| Compound | Symmetry | System | lab value | Functional | Result |
|---|---|---|---|---|---|
| SrMgAsBr | P4/nmm, tetragonal | - | - | PBE0-1/3 | theoretical direct band gap 3.551 eV |
| ZrMnCoGe | F-43m, cubic | +3% biaxial strain in the (001) plane, other dimensions held | - | B3LYP+SOC | theoretical direct band gap 1.608 eV; E_strained − E_unstrained 30.76 meV per atom; ⟨σ∥⟩ (tension positive) 10.95 GPa |
| As4Se5 | P21/m | at 3 GPa | - | r²SCAN50 | theoretical direct band gap 3.930 eV |
| PbZnSSe | P63mc | at 1 GPa | - | HSE | theoretical direct band gap 2.160 eV |
| Ge2N2O | Cmc2_1, orthorhombic | +0.8% biaxial strain in the (001) plane | - | HSE | theoretical direct band gap 4.475 eV |
| CdS | R3m, rhombohedral | - | CdS (P63mc): band gap 2.5 eV | optB88-vdW | theoretical direct band gap 1.058 eV |
| In2Al2N3As | Cm | on the lattice of In2Al2N3P | - | HISS+SOC | theoretical direct band gap 0.453 eV |
| orthorhombic SiS2 | - | +5.4% shear strain between [100] and [010] | - | HSE06+D3(BJ) | theoretical direct band gap 4.269 eV |
| B3 AlP | - | +3.6% uniaxial strain along [111] | unstrained AlP (F-43m): smallest direct gap 3.62 eV | HSE | theoretical direct band gap 3.683 eV |
| RbAg2AuS2 | C2/m, monoclinic | -1.6% biaxial strain in the (010) plane | - | HSE | theoretical direct band gap 2.926 eV |
| 15R-SiC | - | - | SiC (cubic, F-43m): smallest direct gap 6.0 eV (300 K) | HSE | theoretical direct band gap 4.276 eV |
| LaAlTe2 | Pm, monoclinic | - | - | evGW@r²SCAN | theoretical direct band gap 1.016 eV |
| La6Cu2SiGeSe14 | P3 | -1.2% uniaxial strain along [1-100] | - | r²SCAN0 | theoretical direct band gap 3.462 eV |
| InAl3P2SbAs | Amm2 | at 4.5 GPa | - | HSE | theoretical direct band gap 0.727 eV |
| Cd3Zn2Se2Te3 | Imm2 | -1% biaxial strain in the (010) plane | - | DFT-LDA | theoretical direct band gap 0.527 eV |
| BeCdGeS3O | P1, triclinic | +2% biaxial strain in the (010) plane, other dimensions held | - | DFT-LDA | theoretical direct band gap 1.591 eV |
| YScIn2N4 | I-4m2, tetragonal | +3% biaxial strain in the (001) plane | - | HSE | theoretical direct band gap 2.425 eV |
| SbSeCl | P6_3mc, hexagonal | - | - | DFT-LDA | theoretical direct band gap 0.689 eV |
| Ba2ZnO3 | C2/c | - | - | DFT-LDA | theoretical direct band gap 2.757 eV |
| RuIn3 | P4_2/mnm, tetragonal | +1.2% shear strain between [001] and [110] | - | HISS | theoretical direct band gap 1.218 eV; E_strained − E_unstrained 0.761 meV per atom; shear stress component 0.924 GPa |
| Y2SnTe4 | C2/m, monoclinic | - | - | mBJ | theoretical direct band gap 1.273 eV |
| Mg2CdZn3Se6 | P3m1 | - | - | HSE | theoretical direct band gap 1.006 eV |
| Pb3CdSnS5 | R3m, rhombohedral | -0.5% uniaxial strain along [0001] | - | RS-DDH | theoretical direct band gap 0.627 eV |
| MgHgZn3Se5 | R3m | on the lattice of MgHgZn3S5 | - | GGA-PBEsol | theoretical direct band gap 0.691 eV |
| CdZnTe2 | R3m | - | - | BEEF-vdW | theoretical direct band gap 0.564 eV |
| MgCdGe2As4 | I-4 | at 3 GPa | - | GGA-PBEsol | theoretical direct band gap 0.521 eV |
| InGa5B2N8 | R3m, rhombohedral | - | - | HISS+SOC | theoretical direct band gap 3.005 eV; harmonic mean of the directional hole effective masses 0.750 m_0 |
| RbAuSe | Cmcm, orthorhombic | on the lattice of CsAuSe | - | WC | theoretical direct band gap 1.808 eV |
| ZrSn2S3Se3 | P3m1 | on the lattice of ZrPt2S3Se3 | - | r²SCAN+D3(BJ) | theoretical direct band gap 1.198 eV |
| MgZn2Se3 | Pmn2_1, orthorhombic | on the lattice of MgZn2S3 | - | HSE | theoretical direct band gap 3.404 eV |
| Be2ZnSe3 | Cc, monoclinic | +3.6% biaxial strain in the (001) plane | - | HSE | theoretical direct band gap 3.513 eV |
| Be2Cd3STe4 | Imm2, orthorhombic | - | - | HSEsol | theoretical direct band gap 1.722 eV |